Task: estimate the DFT-PBEsol result for HfNbC2 [P4/mmm] (1 + 1 superlattice).
Answer: density 10.60 g cm⁻³, mean NN distance 2.254 angstrom, lattice parameter a 3.204 angstrom, unit cell dimension c 4.508 angstrom, Hf–neighbour distance averaged over the 6 closest atoms 2.261 angstrom and Nb–neighbour distance averaged over the 6 closest atoms 2.261 angstrom

Q: What does DFT-PBEsol give for Pt [Fm-3m] (+2.4% biaxial strain in the (001) plane)?
A: The density is 21.27 g cm⁻³, the mean NN distance is 2.757 angstrom, the minimum distance from Pt to its nearest neighbors is 2.757 angstrom, the maximum distance from Pt to its first-shell neighbors is 2.837 angstrom and the ε⊥ (normal to the (001) plane) is -3.413 %.
As measured, unstrained Pt (cubic, Fm-3m) has a density of 21450 kg/m³ (293 K).

Q: What does DFT-r2SCAN give for D03 Cu₃Sn?
A: The density is 9.133 g cm⁻³, the mean NN distance is 2.634 angstrom, the lattice parameter a is 6.082 angstrom and the average Sn-site bond length (8 nearest neighbors) is 2.634 angstrom.
Measurements on it find a = 6.117 Å (D0_3). Measurements on Cu3Sn (orthorhombic Cu3Ti type, Pmmn) find a density of 8.9 g/cm³.

Q: What does DFT-r2SCAN give for MgHgSe2 [P3m1]?
A: The density is 5.692 g cm⁻³, the mean NN distance is 2.608 angstrom, the lattice parameter a is 4.301 angstrom, the unit cell dimension c is 6.972 angstrom and the average Mg-site bond length (4 nearest neighbors) is 2.588 angstrom.

Task: estimate the DFT-PBEsol result for Na2LiF3 [Immm].
Answer: density 2.763 g cm⁻³, mean NN distance 2.157 angstrom, lattice parameter a 3.106 angstrom, cell length b 4.510 angstrom, unit cell dimension c 9.431 angstrom and Li–neighbour distance averaged over the 6 closest atoms 2.152 angstrom

Task: estimate the DFT-PBEsol result for MnP-type PdSi.
Answer: density 7.681 g cm⁻³, mean NN distance 2.434 angstrom, lattice parameter a 5.587 angstrom, cell length b 3.419 angstrom, unit cell dimension c 6.089 angstrom and average Pd-site bond length (10 nearest neighbors) 2.653 angstrom
Measurements on PdSi (Pnma) find a density of 7.693 g/cm³ (MnP type, X-ray density) and a = 5.65, b = 3.4, c = 6.15 Å (powder, X-ray diffraction, on the paper's own axes).

Q: What does DFT-PBEsol give for Rb2SiF6 [Fm-3m]?
A: The density is 3.509 g cm⁻³, the mean NN distance is 1.996 angstrom, the lattice parameter a is 8.399 angstrom and the average Rb-site bond length (12 nearest neighbors) is 2.995 angstrom.
When it is measured, the density is 3.3383 g/cm³ (293 K) and a = 8.47 Å (J1_1 (K2PtCl6 type), diffraction).

Q: What does DFT-r2SCAN give for rock-salt NaBr [Fm-3m] (-0.5% biaxial strain in the (110) plane)?
A: The density is 3.297 g cm⁻³, the mean NN distance is 2.951 angstrom, the minimum distance from Br to its nearest neighbors is 2.951 angstrom, the maximum distance from Br to its first-shell neighbors is 2.963 angstrom and the ε⊥ (normal to the (110) plane) is 0.321 %.
When unstrained NaBr (Fm-3m) is measured, the density is 3.2 g/cm³ (single crystal, 293 K).

Task: estimate the DFT-PBEsol result for B2 RuAl [Pm-3m].
Answer: density 8.070 g cm⁻³, mean NN distance 2.577 angstrom, lattice parameter a 2.976 angstrom and average Al-site bond length (8 nearest neighbors) 2.577 angstrom
When it is measured, the density is 7.95 g/cm³ (B2) and a = 2.992 Å (quoted from Fleischer et al.).

Q: What does DFT-PBEsol give for CsCl-type ScCu?
A: The density is 5.443 g cm⁻³, the mean NN distance is 2.781 angstrom, the lattice parameter a is 3.211 angstrom and the average Sc-site bond length (8 nearest neighbors) is 2.781 angstrom.
In experiments on it, a = 3.257 Å (experimental lattice constant quoted from earlier work).

Task: estimate the DFT-PBEsol result for zinc-blende ZnSe [F-43m] (+1% biaxial strain in the (110) plane).
Answer: density 5.306 g cm⁻³, mean NN distance 2.444 angstrom, minimum distance from Se to its nearest neighbors 2.444 angstrom, maximum distance from Se to its first-shell neighbors 2.453 angstrom and ε⊥ (normal to the (110) plane) -0.747 %
In experiments on unstrained ZnSe (F-43m), the density is 5.27 g/cm³ (Irtran 4).

Q: What does DFT-PBEsol give for cubic Laves phase YPt₂?
A: The density is 14.53 g cm⁻³, the mean NN distance is 2.840 angstrom, the lattice parameter a is 7.594 angstrom and the average Pt-site bond length (6 nearest neighbors) is 2.685 angstrom.
As measured, it has a = 7.607 Å (C15 Cu2Mg type).

Task: estimate the DFT-PBEsol result for NaNCS [R3m].
Answer: density 1.713 g cm⁻³, mean NN distance 1.642 angstrom, lattice parameter a 4.058 angstrom, unit cell dimension c 16.53 angstrom and avg. 1NN shell distance (S site) 1.617 angstrom
In the lab, NaNCS (Pnma) shows a density of 1.73 g/cm³.

Q: What does DFT-PBEsol give for cubic perovskite KMgF₃ (+2.4% biaxial strain in the (001) plane)?
A: The density is 3.036 g cm⁻³, the mean NN distance is 2.174 angstrom, the minimum distance from Mg to its nearest neighbors is 1.971 angstrom, the maximum distance from Mg to its first-shell neighbors is 2.044 angstrom and the ε⊥ (normal to the (001) plane) is -1.256 %.
Measurements on unstrained KMgF3 (perovskite, Pm-3m) find a density of 3.151 g/cm³ (single crystal, 298 K, bulk density).

Task: estimate the DFT-PBEsol result for OsSi [Pm3̄m].
Answer: density 14.29 g cm⁻³, mean NN distance 2.545 angstrom, lattice parameter a 2.938 angstrom and average Os-site bond length (8 nearest neighbors) 2.545 angstrom
As measured, it has a density of 13.98 g/cm³ (CsCl type) and a = 2.96 Å (B2).

Task: estimate the DFT-PBEsol result for antiperovskite Ni₃InN.
Answer: density 9.091 g cm⁻³, mean NN distance 2.068 angstrom, lattice parameter a 3.819 angstrom and average Ni-site bond length (2 nearest neighbors) 1.909 angstrom
In the lab, Ni3InN (Pm-3m) shows a = 3.845 Å (powder diffraction).

Task: estimate the DFT-r2SCAN result for ScYN₂ [P4/nmm].
Answer: density 5.102 g cm⁻³, mean NN distance 2.256 angstrom, lattice parameter a 3.349 angstrom, unit cell dimension c 9.393 angstrom and average Y-site bond length (6 nearest neighbors) 2.396 angstrom

Q: What does DFT-PBEsol give for AuCu3-type YIn₃ [Pm3̄m] (+1% biaxial strain in the (001) plane)?
A: The density is 7.460 g cm⁻³, the mean NN distance is 3.234 angstrom, the minimum distance from Y to its nearest neighbors is 3.234 angstrom, the maximum distance from Y to its first-shell neighbors is 3.261 angstrom and the ε⊥ (normal to the (001) plane) is -0.627 %.

Q: What does DFT-PBEsol give for CSiGe₂ [P4̄m2]?
A: The density is 4.726 g cm⁻³, the mean NN distance is 2.141 angstrom, the lattice parameter a is 3.557 angstrom, the unit cell dimension c is 5.148 angstrom and the average C-site bond length (4 nearest neighbors) is 2.081 angstrom.

Q: What does DFT-PBEsol give for Ca₃Sb₂ [P3̄m1]?
A: The density is 3.775 g cm⁻³, the mean NN distance is 3.148 angstrom, the lattice parameter a is 5.228 angstrom, the unit cell dimension c is 6.759 angstrom and the avg. 1NN shell distance (Ca site) is 3.348 angstrom.

Task: estimate the DFT-PBEsol result for B2 TiRu.
Answer: density 8.751 g cm⁻³, mean NN distance 2.638 angstrom, lattice parameter a 3.046 angstrom and average Ti-site bond length (8 nearest neighbors) 2.638 angstrom
Experiment gives TiRu (Pm-3m) a = 3.067 Å (B2).

Q: What does DFT-PBEsol give for zincblende AlAs (+1.6% uniaxial strain along [001])?
A: The density is 3.672 g cm⁻³, the mean NN distance is 2.465 angstrom, the minimum distance from As to its nearest neighbors is 2.465 angstrom, the maximum distance from As to its first-shell neighbors is 2.465 angstrom and the ⟨ε⊥⟩ is -0.525 %.
As measured, unstrained AlAs (cubic, F-43m) has a density of 3.76 g/cm³ (300 K).

Task: estimate the DFT-r2SCAN result for NaCaF₃ [Pm3̄m].
Answer: density 2.354 g cm⁻³, mean NN distance 2.378 angstrom, lattice parameter a 4.391 angstrom and average Na-site bond length (12 nearest neighbors) 3.105 angstrom

Task: estimate the DFT-PBEsol result for YZnSn [P6₃/mmc].
Answer: density 6.956 g cm⁻³, mean NN distance 2.815 angstrom, lattice parameter a 4.547 angstrom, unit cell dimension c 7.278 angstrom and average Zn-site bond length (7 nearest neighbors) 2.950 angstrom

Q: What does DFT-PBEsol give for ZrScN₂ [P4/mmm]?
A: The density is 5.941 g cm⁻³, the mean NN distance is 2.252 angstrom, the Zr–neighbour distance averaged over the 6 closest atoms is 2.255 angstrom and the Sc–neighbour distance averaged over the 6 closest atoms is 2.255 angstrom.

Task: estimate the DFT-r2SCAN result for SnGe [F-43m] (+3% biaxial strain in the (001) plane).
Answer: density 5.346 g cm⁻³, mean NN distance 2.684 angstrom, minimum distance from Sn to its nearest neighbors 2.684 angstrom, maximum distance from Sn to its first-shell neighbors 2.684 angstrom and ε⊥ (normal to the (001) plane) -2.599 %

Q: What does DFT-r2SCAN give for hcp Sn [P6₃/mmc]?
A: The density is 7.288 g cm⁻³, the mean NN distance is 3.334 angstrom, the lattice parameter a is 3.406 angstrom, the unit cell dimension c is 5.386 angstrom and the d_min(Sn–any atom) is 3.334 angstrom.
Experimentally, Sn (I41/amd) has a density of 7.287 g/cm³ (near STP).

Q: What does DFT-PBEsol give for Ba [Fm-3m]?
A: The density is 3.918 g cm⁻³, the mean NN distance is 4.350 angstrom, the lattice parameter a is 6.152 angstrom and the average Ba-site bond length (12 nearest neighbors) is 4.350 angstrom.
Measurements on Ba (bcc, Im-3m) find a density of 3.59 g/cm³ (293 K, X-ray diffraction).

Task: estimate the DFT-PBEsol result for B2 AuLu [Pm3̄m].
Answer: density 14.66 g cm⁻³, mean NN distance 3.013 angstrom, lattice parameter a 3.479 angstrom and average Lu-site bond length (8 nearest neighbors) 3.013 angstrom
Experiment gives AuLu (Pm-3m) a = 3.495 Å (diffraction).

Task: estimate the DFT-PBEsol result for ordered Hf₀.₂₅Ti₀.₇₅C [P4/mmm].
Answer: density 7.287 g cm⁻³, mean NN distance 2.136 angstrom, lattice parameter a 3.107 angstrom, unit cell dimension c 8.740 angstrom and average Ti-site bond length (6 nearest neighbors) 2.185 angstrom

Task: estimate the DFT-PBEsol result for TiTaC2 [P4/mmm].
Answer: density 10.04 g cm⁻³, mean NN distance 2.182 angstrom, lattice parameter a 3.097 angstrom, unit cell dimension c 4.363 angstrom and average Ti-site bond length (6 nearest neighbors) 2.187 angstrom

Q: What does DFT-PBEsol give for RbSnAs [P6₃mc]?
A: The density is 4.707 g cm⁻³, the mean NN distance is 2.947 angstrom, the lattice parameter a is 4.151 angstrom, the unit cell dimension c is 13.20 angstrom and the average Rb-site bond length (6 nearest neighbors) is 3.573 angstrom.